B3 beryllium selenide, at p = 8 GPa / LDA / mean atomic volume: 15.2 Å3/atom
zinc blende aluminum monophosphide, (001) plane strained biaxially by -1% / GFN1-xTB (tight binding) / mean atomic volume: 21.3 Å3/atom
WVSi$_4$ (P4/mmm) / PET-OMAD-S (machine-learned potential) / mean atomic volume: 13.0 Å3/atom
AgInSn (R3m) / GGA-PBE / mean atomic volume: 24.2 Å3/atom
SnSi$_3$ (P-4m2), uniaxial [100] strain of -0.8% / GFN1-xTB (tight binding) / mean atomic volume: 24.0 Å3/atom
zinc blende gallium(III) antimonide (F-43m) / r²SCAN+rVV10 / mean atomic volume: 28.5 Å3/atom
omega-phase titanium, at p = 4 GPa / GGA-PBEsol / mean atomic volume: 16.0 Å3/atom; vs expt.: Ti (P63/mmc) at ambient pressure: volume 17.66 Å³/atom (diffraction)
rhombohedral copper scandium oxide / GGA-PBEsol / mean atomic volume: 12.5 Å3/atom; vs expt.: volume 12.75 Å³/atom (diffraction)